{"formula": "RhCoCu2Al6", "sg": "P3m1", "xc": "DFT-PBEsol", "bulk modulus B0 [GPa]": 131}
{"formula": "Cs5HF4", "sg": "I4/m", "xc": "DFT-PBEsol", "bulk modulus B0 [GPa]": 21}
{"formula": "Ca2WO5", "sg": "C2, monoclinic", "xc": "DFT (r2SCAN)", "bulk modulus B0 [GPa]": 87}
{"formula": "Ba2SrFe2PbO9", "sg": "P-3m1, trigonal", "xc": "SevenNet-l3i5 (machine-learned potential)", "bulk modulus B0 [GPa]": 117}
{"formula": "Y2PtTe", "sg": "R-3m", "xc": "PET-MAD-S 1.6 (machine-learned potential)", "bulk modulus B0 [GPa]": 64}
{"formula": "FrTlCl3", "sg": "Fm-3m, cubic", "xc": "DFT-PBEsol", "bulk modulus B0 [GPa]": 20}
{"formula": "Y2Pt2Sn", "sg": "P4/mbm", "xc": "DFT-PBEsol", "bulk modulus B0 [GPa]": 113}
{"formula": "LaCuNiGe2", "sg": "P4/nmm, tetragonal", "xc": "MACE-MPA-0 (machine-learned potential)", "bulk modulus B0 [GPa]": 91}
{"formula": "LuSi", "sg": "P21/m", "xc": "hybrid DFT (HSE06)", "bulk modulus B0 [GPa]": 100}
{"formula": "CdZn2STe2", "sg": "Imm2, orthorhombic", "xc": "PET-OMAD-S (machine-learned potential)", "bulk modulus B0 [GPa]": 52}
{"formula": "Ba4Mg4Al3Ga", "sg": "I4mm, tetragonal", "xc": "PET-OMAD-S (machine-learned potential)", "bulk modulus B0 [GPa]": 24}
{"formula": "BiI2Br", "sg": "P1, triclinic", "xc": "r2SCAN+D3(BJ)", "bulk modulus B0 [GPa]": 10}
{"formula": "Ba6SnGeO2", "sg": "Fm-3m, cubic", "xc": "MACE-MPA-0 (machine-learned potential)", "bulk modulus B0 [GPa]": 42}
{"formula": "In3Al2GaAs3Sb3", "sg": "P31m, trigonal", "xc": "SevenNet-l3i5 (machine-learned potential)", "bulk modulus B0 [GPa]": 47}
{"formula": "PtBiS", "sg": "P213, cubic", "xc": "PET-MAD-S 1.6 (machine-learned potential)", "bulk modulus B0 [GPa]": 95}
{"formula": "Ag3Cd2BiO6", "sg": "C2/m", "xc": "DFT-PBEsol", "bulk modulus B0 [GPa]": 101}
{"formula": "Ni3Au2Zn3", "sg": "P-4m2, tetragonal", "xc": "PET-OMat-S (machine-learned potential)", "bulk modulus B0 [GPa]": 140}
{"formula": "Y3Si", "sg": "Pnma, orthorhombic", "xc": "DFT-PBEsol", "bulk modulus B0 [GPa]": 58}
{"formula": "Fe3NiGa12", "sg": "Amm2", "xc": "MACE-MPA-0 (machine-learned potential)", "bulk modulus B0 [GPa]": 92}
{"formula": "Sc3Ag3Te4Se2", "sg": "C2/m", "xc": "PET-MAD-S 1.6+D3(BJ) (machine-learned potential)", "bulk modulus B0 [GPa]": 60}
{"formula": "ZnGa2Se4", "sg": "Fd-3m", "xc": "DFT (r2SCAN)", "bulk modulus B0 [GPa]": 74, "observed": "ZnGa2Se4 (defect stannite, I-42m): bulk modulus 47 GPa (powder, 300 K, high-pressure X-ray diffraction)"}
{"formula": "Nb2Mo2AlC3", "sg": "P63/mmc, hexagonal", "xc": "DFT-PBEsol", "bulk modulus B0 [GPa]": 239}
{"formula": "In2Ga2N3As", "sg": "Cm, monoclinic", "xc": "DFT-PBEsol", "bulk modulus B0 [GPa]": 108}
{"formula": "Au3Al3Se5S", "sg": "Cm, monoclinic", "xc": "HISS", "bulk modulus B0 [GPa]": 76}